Calculated properties

Calculations on BaAgI3 (C2/m) with GGA-PBEsol yield an orientationally averaged electronic relative permittivity εr,∞ of 4.713 and a n_avg (long-wavelength limit, mean over directions) of 2.171. With GGA-PBEsol, we obtain for BeCd3S2Se2 (R3m, No. 160) (remark: doubtful) an orientationally averaged electronic relative permittivity εr,∞ of 6.770 and a n_avg (long-wavelength limit, mean over directions) of 2.602. With SOGGA, we obtain for AlBr6InRa (R3, No. 146) an orientationally averaged electronic relative permittivity εr,∞ of 3.260, a n_avg (long-wavelength limit, mean over directions) of 1.805 and a double refraction (ne − no) of 0.003. Calculations on Ag5Ba2BiS3Se3 (Cm, No. 8) with GGA-PBEsol (remark: doubtful) yield an orientationally averaged electronic relative permittivity εr,∞ of 10.04 and a n_avg (long-wavelength limit, mean over directions) of 3.168. With HLE16, we obtain for Ba4BrSbSe2 (I4/mmm, No. 139) an orientationally averaged electronic relative permittivity εr,∞ of 4.740 and a n_avg (long-wavelength limit, mean over directions) of 2.177. With r2SCAN+D4, we obtain for Ba5SeS3Te (Cm) an orientationally averaged electronic relative permittivity εr,∞ of 4.678 and a n_avg (long-wavelength limit, mean over directions) of 2.163. With GGA-PBEsol, we obtain for Li2Ba2SbAs (P-6m2) (remark: doubtful) an orientationally averaged electronic relative permittivity εr,∞ of 10.39, an orientation-averaged phonon thermal conductivity at 300 K of 1.820 W/mK, a κL (⊥ c, 300 K) of 1.876 W/mK, a c-axis phonon thermal conductivity κph at T = 300 K of 1.708 W/mK, an average lattice thermal conductivity of the isotopically pure crystal at 300 K of 1.844 W/mK and a n_avg (long-wavelength limit, mean over directions) of 3.224. Calculations on Pb3SnO6 (R-3) (+2% uniaxial strain along [11-20], other dimensions held) with GGA-PBEsol (remark: doubtful) yield an orientationally averaged electronic relative permittivity εr,∞ of 7.881 and a n_avg (long-wavelength limit, mean over directions) of 2.807. Calculations on Fr2TlInI6 (Fm-3m) with HLE16 yield an orientationally averaged electronic relative permittivity εr,∞ of 3.724, a n_avg (long-wavelength limit, mean over directions) of 1.930 and a double refraction (ne − no) of 0.000. Calculations on Al2Cd4NO4P (Cm, No. 8) with r²SCAN (remark: doubtful) yield an orientationally averaged electronic relative permittivity εr,∞ of 5.946 and a n_avg (long-wavelength limit, mean over directions) of 2.438. Measurements on Cl2Hg3Te2 (I213) find a refractive index of 2.68 (at 700 nm, measured dispersion). With GGA-PBEsol, we obtain for Cl2Hg3Te2 (I2_13, No. 199) an orientationally averaged electronic relative permittivity εr,∞ of 7.509, a n_avg (long-wavelength limit, mean over directions) of 2.740 and a double refraction (ne − no) of 0.000. With N12, we obtain for Sr2PdPtH8 (C2/m) an orientationally averaged electronic relative permittivity εr,∞ of 5.229 and a n_avg (long-wavelength limit, mean over directions) of 2.287.